α-LiFeO2-type LiInO2: calculated and measured properties

Lattice constant c: calculated: r2SCAN meta-GGA 9.291 Å; DFT (PBEsol) 9.269 Å; DFT (PBE) 9.517 Å | experiment: 9.347 Å (tetragonal, α-LiFeO2 type, X-ray diffraction); 9.342 Å (single crystal, diffraction); 9.32 Å (tetragonal α-LiFeO2 structure)
Band gap: calculated: PBE+D3 1.86 eV; DFT (PBE) 1.83 eV; mBJ 3.70 eV; HSE06 hybrid DFT 3.39 eV; r2SCAN meta-GGA 2.55 eV; PBE+rVV10L 1.96 eV; LDA+SOC 1.89 eV; AM05 1.87 eV; PBE0 4.11 eV; DD-r2SCANH with spin-orbit coupling 4.53 eV; DFT-LDA 1.90 eV; LDA (VWN) 1.92 eV; GW (G0W0 from r2SCAN) 3.55 eV; GLLB-SC 3.79 eV | experiment: 4.0 eV (optical gap, from a Tauc plot, at an unstated temperature, by diffuse reflectance, on a powder)
Lattice constant a: calculated: DFT (PBE) 4.375 Å; DFT (PBEsol) 4.339 Å; r2SCAN meta-GGA 4.333 Å | experiment: 4.312 Å (single crystal, diffraction); 4.316 Å (tetragonal, α-LiFeO2 type, X-ray diffraction); 4.3 Å (tetragonal α-LiFeO2 structure)